DFT results

At the DFT-r2SCAN level, monoclinic Mg3Au7 intermetallic (space group C2/m, #12) shows a mean atoms-in-molecules (AIM) basin volume for Mg of 5.6 Å^3 and a mean atoms-in-molecules (AIM) basin volume for Au of 22.4 Å^3. At the DFT-r2SCAN level, Ti4NbNi (space group P4/mmm) shows a width of the photon-energy range with hyperbolic dispersion of 0.00 eV and an average interband ε₂ between 800 and 2500 nm of 50. According to r2SCAN+rVV10, orthorhombic yttrium tin telluride (Y4SnTe3) (space group Cmmm, #65) has a ħω_p of 4.06 eV, a root mean square (RMS) electron velocity on the Fermi surface of 6.95 ×10⁵ m/s, a ρ_0 × λ of 21.6 ×10⁻¹⁶ Ω m², a minimum unscreened plasma frequency of 3.99 eV, a maximum plasma energy ħω_p of 4.16 eV and a best-axis ρλ of 21.1 ×10⁻¹⁶ Ω m². At the r2SCAN+rVV10 level, cubic indium gallium chloride (In5GaCl8) (space group F-43m, #216) shows a mean atoms-in-molecules (AIM) basin volume for In of 33.0 Å^3, a mean atoms-in-molecules (AIM) basin volume for Ga of 11.0 Å^3 and a mean atoms-in-molecules (AIM) basin volume for Cl of 35.4 Å^3. According to DFT-r2SCAN, Heusler Co2HfSn has a magnetisation μ_0M of 0.39 T and a spin polarisation at the Fermi level of 100 %. In experiments on it, the saturation moment per atom is 0.5025 μB (polycrystal, SQUID magnetometry). According to DFT-r2SCAN, ScTi2Ni2 (space group P4/mbm) has a reflectivity at 450 nm of 48 %, a reflectivity at 550 nm of 51 %, a reflectivity at 633 nm of 53 % and a reflectivity at 650 nm of 54 %. According to DFT-r2SCAN, monoclinic indium chromium fluoride (In2CrF4) (space group P2/m, #10) has a ⟨μ_spin(Cr)⟩ including induced moments of 3.89 Bohr magnetons. According to DFT-r2SCAN, cubic lanthanum rhodium phosphide (LaRhP) (space group P2_13, #198) has a reflectivity at 450 nm of 46 %, a reflectivity at 550 nm of 54 %, a reflectivity at 633 nm of 51 % and a reflectivity at 650 nm of 51 %. According to r2SCAN+U+rVV10, orthorhombic rubidium cobalt bromide (Rb2CoBr4) (space group Pnma, #62) has a volumetric mass density of 3.83 g/cm3. At the DFT-r2SCAN level, monoclinic Sc6Ge2TeS3 (space group C2/m, #12) shows a N_3d(E_F) of Sc in states/(eV·Sc atom) of 0.49, a N_4s(E_F) of Ge in states/(eV·Ge atom) of 0.002, a N_4p(E_F) of Ge in states/(eV·Ge atom) of 0.096, a N_5s(E_F) of Te in states/(eV·Te atom) of 0.003, a N_5p(E_F) of Te in states/(eV·Te atom) of 0.075 and a N_3p(E_F) of S in states/(eV·S atom) of 0.040. According to DFT-r2SCAN, rhombohedral cesium rhenium fluoride (CsReF6) (space group R-3, #148) has an unsigned quadrupole coupling constant (QCC) of Re of 1509 MHz, a highest nuclear quadrupole resonance frequency of rhenium of 452 MHz, an electric field gradient V_zz at F of 11.6 ×10²¹ V/m² and a quadrupole asymmetry parameter for fluorine of 0.09. At the DFT-r2SCAN level, VAl (space group Pmma) shows a σ_abs/V for a small spherical nanoparticle in water at λ = 400–700 nm of 13 μm²/μm³ and a σ_abs/V for a small spherical nanoparticle in water at λ = 700–1350 nm of 5.2 μm²/μm³. At the DFT-r2SCAN level, orthorhombic hafnium nickel silicide (Hf3Ni2Si3) (space group Cmcm, #63) shows a real part of the dielectric function at 633 nm of 5.6 and an imaginary part of the dielectric constant at a wavelength of 633 nm of 18. According to DFT-r2SCAN, tetragonal Ni2IrZn4 intermetallic (space group I4/mmm, #139) has an interband part of Im ε(ω) at a photon energy of 3 eV of 7.1 and an interband part of Im ε(ω) at a photon energy of 5 eV of 9.3. At the DFT-r2SCAN level, monoclinic Mn2Co intermetallic (space group C2/m, #12) shows a logarithmic volume derivative of the magnetic moment of 0.75 and a modulus of hydrostatic compression of 114 GPa. According to DFT-r2SCAN, defect chalcopyrite CdAl2S4 (space group I-4) has a m_h (∥ ab) of 2.9 m0 and an effective mass of holes in the c direction of 3.0 m0.